First-principles data

Within PBE, TiMoN (R3m) is found to have a volume of 12.3 Å³/atom. HfTi2VS8 (P2/m) was studied in PBE, where its spin polarisation near the Fermi level equals 55.99 % and its largest spin moment on one atom equals 1.231 μB. nickel disilicide (NiSi₂) (Fm3̄m) (P = 4 GPa) was studied in PET-MAD-S 1.6 (machine-learned potential) (remark: without LO-TO splitting), where its highest zone-center phonon equals 345 cm-1. Within PBE, Co₂Pt₂GeSi₃ (Pm) is found to have a formation energy of -0.52 eV/atom. Sn₂GePb₅ (P3m1) (+1.5% uniaxial deformation along [0001]) was studied in PBEsol, where its density of states within about 0.4 eV of the Fermi level equals 0.324 states/eV per atom, its energy relative to the unstrained cell equals 0.811 meV/atom and its uniaxial stress, positive in tension equals 0.405 GPa. Cs₂AuMnCl₆ (P3̄m1) (P = 6 GPa) was studied in PBE, where its lattice constant a equals 6.821 Å, its lattice constant c equals 5.954 Å, its density equals 5.055 g/cm³, its mean distance to the nearest neighbour equals 2.653 Å, its shortest distance from Au to its first shell of neighbours equals 2.620 Å and its longest distance from Au to its first shell of neighbours equals 2.620 Å. Within PBEsol, Gadox (gadolinium oxysulfide) is found to have a volume of 16.7 Å³/atom. As measured, it has a volume of 17.12 Å³/atom (diffraction). AlB₂As₃ (P6̄m2) (P = 2 GPa) was studied in LDA, where its density of states within about 0.4 eV of the Fermi level equals 0.255 states/eV per atom. hexagonal yttrium orthoaluminate (P6₃/mmc) was studied in RPBE (remark: doubtful: it includes the strain energy of another functional's geometry), where its formation energy equals -3.04 eV/atom. Experimentally, YAlO3 (perovskite, Pnma) has a formation enthalpy of -1813.4 kJ/mol (298 K). Within PBE, WReO₆ (P4/mmm) (P = 9 GPa) is found to have a lattice constant a of 3.769 Å, a lattice constant c of 7.542 Å, a density of 7.223 g/cm³, a mean distance to the nearest neighbour of 1.878 Å, a shortest distance from Re to its first shell of neighbours of 1.866 Å and a longest distance from Re to its first shell of neighbours of 1.885 Å. Within MACE-MPA-0 (machine-learned potential), CsCl-type InRh (Pm3̄m) is found to have a shear modulus (Hill average) of 46.77 GPa, a Young's modulus (Hill average) of 126.5 GPa, an elastic constant C11 of 172.8 GPa, an elastic constant C12 of 127.1 GPa, an elastic constant C44 of 75.25 GPa and a Poisson's ratio (Hill average) of 0.352. LiPbCoF₆ (P321) was studied in PBE+U, where its largest spin moment on one atom equals 3.260 μB. NiFe (P6̄m2) was studied in PBE, where its volume equals 11.3 Å³/atom. In the lab, NiFe (P4/mmm) shows a volume of 11.49 Å³/atom (diffraction). Cd₄TeSeS₂ (Cm) was studied in Stillinger-Weber (force field), where its volume equals 27.7 Å³/atom. brannerite-type manganese metavanadate was studied in PBEsol, where its volume equals 10.8 Å³/atom. Experiment gives MnV2O6 (C2/m) a volume of 11.39 Å³/atom (diffraction). Within PBE, CdZn₂O₃ (P3m1) is found to have a density of 5.820 g/cm³, a mean distance to the nearest neighbour of 2.026 Å, a lattice constant a of 3.383 Å, a lattice constant c of 16.76 Å and a mean distance from the Cd site to its 4 nearest neighbours of 2.194 Å. Within PBEsol+SOC, V₃BiSb (R3̄m) is found to have a density of states within about 0.2 eV of the Fermi level of 1.034 states/eV per atom. Within PBEsol, Li₂FeO₃ (Cmc2₁) is found to have a largest spin moment on one atom of 2.650 μB. RuFe₂Pd (P4/mmm) was studied in PBEsol (remark: not the ground state), where its lowest optical phonon at the zone centre (negative if imaginary) equals 127.6 cm⁻¹. Within rev-vdW-DF2, PtPdSe₂S₂ (P2₁) (+3% uniaxial deformation along [100]) is found to have a volume of 21.0 Å³/atom. Na₂VAlO₄ (C2/m) (spin-restricted) was studied in revPBE, where its density of states within about 0.4 eV of the Fermi level equals 0.577 states/eV per atom. Ru₂Si (Pnma) was studied in SevenNet-l3i5 (machine-learned potential), where its formation energy equals -0.40 eV/atom. Within PBE, CdZnS₂ (P4̄m2) (in the CdZnSe₂ lattice) is found to have a lowest optical phonon at the zone centre (negative if imaginary) of 65.36 cm⁻¹. In₃AlP₂As₂ (Cm) (-1% equibiaxial strain in (001)) was studied in vdW-DF-C09, where its computed band gap equals 0.72 eV.